Simulation summary

matlockite-type SrFCl | DFT (PBEsol) (remark: without LO-TO splitting) | highest-frequency Γ mode without LO–TO splitting: 309 cm^-1
fcc niobium dihydride, ε_[001] = +2.4%, uniaxial | PET-OMat-S (machine-learned potential) (remark: without LO-TO splitting) | highest-frequency Γ mode without LO–TO splitting: 1284 cm^-1
tetragonal InAl2SbAs2 (I-4m2, tetragonal) | PET-OMat-S+D3(BJ) (machine-learned potential) (remark: without LO-TO splitting) | highest-frequency Γ mode without LO–TO splitting: 352 cm^-1
tetragonal WSiAs (P4/nmm, tetragonal) | DFT (PBEsol) (remark: without LO-TO splitting) | highest-frequency Γ mode without LO–TO splitting: 454 cm^-1
cubic CsK2P (Fm-3m, cubic) | AM05 (remark: without LO-TO splitting) | highest-frequency Γ mode without LO–TO splitting: 124 cm^-1
β-brass (CuZn) (Pm-3m, cubic) | DFT (r2SCAN) (remark: without LO-TO splitting) | highest-frequency Γ mode without LO–TO splitting: 208 cm^-1
cubic TaGa3 (Pm-3m, cubic) | DFT (PBEsol) (remark: without LO-TO splitting) | highest-frequency Γ mode without LO–TO splitting: 205 cm^-1
MgZnO2 (R3m), +1.5% biaxial strain in the (0001) plane, other dimensions held | PET-MAD-S 1.6 (machine-learned potential) (remark: without LO-TO splitting) | highest-frequency Γ mode without LO–TO splitting: 543 cm^-1
tetragonal BaClI (P4/nmm, tetragonal) | DFT (PBEsol) (remark: without LO-TO splitting) | highest-frequency Γ mode without LO–TO splitting: 189 cm^-1
hexagonal niobium dicarbide (P6/mmm, hexagonal) | DFT (PBEsol) (remark: without LO-TO splitting) | highest-frequency Γ mode without LO–TO splitting: 472 cm^-1
tetragonal CSi7 (P-4m2, tetragonal) | PET-OMAD-S (machine-learned potential) (remark: without LO-TO splitting) | highest-frequency Γ mode without LO–TO splitting: 587 cm^-1
zinc-blende indium arsenide | DFT (PBE) (remark: without LO-TO splitting) | highest-frequency Γ mode without LO–TO splitting: 199 cm^-1 [observed: highest zone-centre phonon = 217 cm⁻¹ (at room temperature, by Raman scattering)]
C (Fd-3m) | DFT (PBE) (remark: without LO-TO splitting) | highest-frequency Γ mode without LO–TO splitting: 1301 cm^-1 [observed: highest zone-centre phonon = 1333 cm⁻¹ (diamond, single crystal, confocal micro-Raman)]
tetragonal Ti2CuAg (P4/mmm, tetragonal) | DFT (PBEsol) (remark: without LO-TO splitting) | highest-frequency Γ mode without LO–TO splitting: 233 cm^-1
tetragonal NiAgIr2 (P4/mmm, tetragonal) | DFT (PBEsol) (remark: without LO-TO splitting) | highest-frequency Γ mode without LO–TO splitting: 239 cm^-1
Cs2AgBiCl6 double perovskite (Fm-3m), at 2 GPa | DFT (PBEsol) (remark: without LO-TO splitting) | highest-frequency Γ mode without LO–TO splitting: 301 cm^-1 [observed: Cs2AgBiCl6 (Fm-3m) at ambient pressure: highest zone-centre phonon = 280 cm⁻¹ (single crystal, Raman spectroscopy at 532 nm)]
NaI (Fm-3m) | DFT-LDA (remark: without LO-TO splitting) | highest-frequency Γ mode without LO–TO splitting: 131 cm^-1 [observed: NaI (Fm-3m): highest zone-centre phonon = 115 cm⁻¹ (film, far-infrared transmission)]
L12 LaPd3 | PET-OMAD-S (machine-learned potential) (remark: without LO-TO splitting) | highest-frequency Γ mode without LO–TO splitting: 220 cm^-1
PtS (P42/mmc) | DFT (PBEsol) (remark: without LO-TO splitting) | highest-frequency Γ mode without LO–TO splitting: 475 cm^-1
Ti2ZrC3 (I4/mmm) | PET-OMAD-S (machine-learned potential) (remark: without LO-TO splitting) | highest-frequency Γ mode without LO–TO splitting: 674 cm^-1
rhombohedral NaYSe2 (R-3m, rhombohedral) | DFT (PBEsol) (remark: without LO-TO splitting) | highest-frequency Γ mode without LO–TO splitting: 218 cm^-1
TaInN2 (P3m1) | DFT (PBEsol) (remark: without LO-TO splitting) | highest-frequency Γ mode without LO–TO splitting: 742 cm^-1
blue gold (AuIn2), biaxial ε∥ = +1%, (111) plane | PET-MAD-S 1.6 (machine-learned potential) (remark: without LO-TO splitting) | highest-frequency Γ mode without LO–TO splitting: 114 cm^-1
fluorite-type cobalt disilicide | DFT (PBEsol) (remark: without LO-TO splitting) | highest-frequency Γ mode without LO–TO splitting: 343 cm^-1